Computed values

N (space group Immm) / HSE06+D3(BJ) / calculated Eg (direct): 9.683 eV; vs measured: N2 (Pa-3): optical gap = 8.5 eV (film, 6 K, VUV absorption)
C40 CrSi2 (space group P6_222), under uniaxial strain of +2% in the [11-20] direction / HSE06 hybrid DFT / calculated E_gap: 1.37 eV; vs measured: unstrained CrSi2 (P6222): band gap = 0.3 eV (approximate value)
ZrCaO3 (space group R-3c) / HSE12s / calculated Eg (direct): 5.885 eV
NbZr4CN4 (space group R3m) / r2SCAN+rVV10 (remark: doubtful: the k-mesh, or the interpolation on it, may be too coarse) / average DOS within approximately ±0.2 eV of the Fermi level: 0.315 states/eV per atom